monoclinic violet tungsten oxide / RPBE / a-axis length 14.276 Å / lattice parameter b 3.830 Å / c-axis lattice parameter 17.969 Å / lattice angle β 110.68 deg [experimental value: a = 18.329, b = 3.784, c = 14.037 Å (polycrystal, powder X-ray diffraction, on the paper's own axes)]
K2PdSe10 (space group Pbam, #55) / rVV10 / a-axis length 8.348 Å / lattice parameter b 16.537 Å / c-axis lattice parameter 11.171 Å
CsSbSe2 (space group P21/c, #14) / vdW-DF2 / calculated energy band gap 1.07 eV
Na2O2 (sodium peroxide) (space group P-62m, #189) / optB86b-vdW / formation enthalpy -1.21 eV atom⁻¹ [experimental value: formation enthalpy -510.9 kJ/mol (298 K)]
spinel cadmium indate / PBE / formation enthalpy -1.44 eV atom⁻¹
KSb5S8 (space group Pc, #7), r2SCAN+rVV10 optimized structure / PBE0 / calculated energy band gap 2.84 eV [experimental value: optical gap 1.82 eV (crystalline)]
ZrIr (space group Pm-3m, #221) / HSEsol / volume 17.4 A^3/atom [experimental value: volume 18.26 Å³/atom (diffraction)]
mullite-type Bi2Fe4O9 / BLYP / spin magnetic moment of Fe 3.60 Bohr magnetons / spin magnetic moment of O 0.20 Bohr magnetons [experimental value: ordered moment 3.52 μB (single crystal, for Fe, 15 K, single-crystal neutron diffraction)]
double perovskite Ca2AlNbO6 / B3LYP / volume 11.3 A^3/atom
ferrous metasilicate orthopyroxene / PBE+D3 (remark: D3 may have made this false; it relaxed far from the starting structure) / volume 11.4 A^3/atom [experimental value: volume 10.94 Å³/atom (297 K, diffraction)]
strontiofluorite (strontium fluoride) / HSE06 / calculated direct band gap 9.06 eV
SrMn2As2 (space group P-3m1, #164) / HSE06 (remark: in its own antiferromagnetic order) / magnetization M 0.00 μB per atom
PbFeO(BO3) (space group Pnma, #62) / HSE06 / G_iso 37.0 GPa / E_iso 93.7 GPa / polycrystalline Poisson's ratio ν 0.267 / c11 57.7 GPa / c12 40.4 GPa / c13 60.4 GPa
cubic aluminum antimonide / HSEsol / formation enthalpy -0.26 eV atom⁻¹ [experimental value: formation enthalpy -50.2 kJ/mol (zincblende, 300 K)]
rutile cobalt(II) fluoride / rev-vdW-DF2 (remark: in its own antiferromagnetic order) / magnetization M 0.00 μB per atom
ZnSeO3 (zinc selenite) (space group Pbca, #61) / PBEsol / calculated energy band gap 4.07 eV